Computed values

hafnium tungsten vanadium carbide (HfWVC₃) (space group P3̄m1, no. 164), P = 15 GPa by GGA-PBE → volume 10.1 Å³/atom
tellurium (space group Pm3̄m, no. 221) by PBE+D3(BJ) → volume 31.2 Å³/atom [observed: Te (P3221): volume 33.77 Å³/atom (diffraction)]
scandium aluminum nitride (ScAlN₂) (space group P4/mmm, no. 123), +3% (100) biaxial strain by PW91 → volume 10.7 Å³/atom
Pb₂ZnS₂Te (space group I4mm, no. 107), P = 4.5 GPa by PET-OMAD-S (machine-learned potential) → volume 25.1 Å³/atom